According to Stillinger-Weber (force field), ZnHgTe2 in P-4m2 (biaxial ε_∥ = -1.5%, (110) plane) has a volume of 30.5 Å³/atom.
According to GFN1-xTB (tight binding), Ga2PAs in Pm (Pm ordered phase, 56% dissimilar pairs) has a volume of 23.2 Å³/atom.
At the PBE level, gallium monophosphide in R-3m (biaxial ε_∥ = +1.2%, (0001) plane) shows a volume of 21.8 Å³/atom. In experiments on unstrained GaP (F-43m), the volume is 20.24 Å³/atom (diffraction).
According to PET-OMat-S (machine-learned potential), In6NSb5 in P-4m2 has a volume of 32.2 Å³/atom.
At the Stillinger-Weber (force field) level, Cd4SSe3 in P3m1 shows a volume of 26.9 Å³/atom.
At the Tersoff (force field) level, CSi9 in Cm shows a volume of 17.5 Å³/atom.
According to PET-OMat-S (machine-learned potential), C15 W2Hf (uniaxial strain ε = +3% along [111]) has a volume of 18.6 Å³/atom. In experiments on unstrained W2Hf (Fd-3m), the volume is 18.16 Å³/atom (diffraction).
At the r2SCAN level, Hf2CSi in Pmmn (remark: doubtful) shows a volume of 15.6 Å³/atom.